Simulation summary

Pd by GGA-PBE → average volume per atom 15 Å³/atom; vs expt.: volume 14.71 Å³/atom (diffraction)